DFT results

body-centered cubic tantalum | PBE | density: 16.44 g/cm³ | mean distance to the nearest neighbour: 2.874 Å | lattice constant a: 3.319 Å | shortest distance from Ta to another atom: 2.874 Å [experiment: density = 16600 kg/m³ (at STP), a = 3.32 Å (bcc)]
CoCuGe2 (space group Pmn21), +1% biaxial strain in the (100) plane, other dimensions held | PW91 | density of states within about 0.2 eV of the Fermi level: 0.405 states/eV per atom
Cd2S2SeZn (space group P3m1, #156) | PET-OMat-S (machine-learned potential) | volume: 25.3 Å³/atom
titanium dioxide (space group Fd-3m, #227), -2.25% (110) biaxial strain, out-of-plane dimension fixed | GFN1-xTB (tight binding) (remark: doubtful) | hole mass (harmonic mean over directions): 2.195 m_e [experiment: unstrained TiO2 (anatase, I41/amd): hole mass = 0.8 m_e (298 K)]
ordered Sn0.3125Ge0.6875 (space group Pmm2, #25), (010) biaxial strain, ε = +1.5% | r2SCAN | density of states within about 0.4 eV of the Fermi level: 0.051 states/eV per atom
AlGaNP (space group P3m1, #156) | PBEsol | volume: 15.4 Å³/atom
ordered Ga0.5In0.5N (space group Cm, #8) | GFN1-xTB (tight binding) | volume: 14.9 Å³/atom
cubic thallium iodide | PW91 | volume: 38.7 Å³/atom [experiment: volume = 36.99 Å³/atom (diffraction)]
CoNiO4Sc (space group Pmc21, #26) | PBE+U | formation energy: -2.10 eV/atom
HLiNbO6Ta (space group R3, #146) | PBE | computed band gap: 3.66 eV
Ge3S2Te (space group P-3m1, #164) | r2SCAN | volume: 21.9 Å³/atom
PtCu2 (space group P-3m1), +1% biaxial strain in the (0001) plane | PET-MAD-S 1.6 (machine-learned potential) | volume: 13.2 Å³/atom
As2PbRh (space group R3m, #160), under 4 GPa | PBEsol | density of states within about 0.2 eV of the Fermi level: 0.562 states/eV per atom | mean Fermi velocity: 5.887 10⁵ m/s
Li2NaSb (space group Fm-3m, #225), in the Li2NaBi lattice | PET-OMAD-S+D3(BJ) (machine-learned potential) (remark: without LO-TO splitting) | highest zone-center phonon: 297 cm-1
Na2CdGe (space group F-43m) | PET-MAD-S 1.6 (machine-learned potential) | bulk modulus: 33 GPa
Mo2ReS3Se3, sheet, -2% biaxial strain in its plane | PW91 (remark: doubtful) | work function: 4.02 eV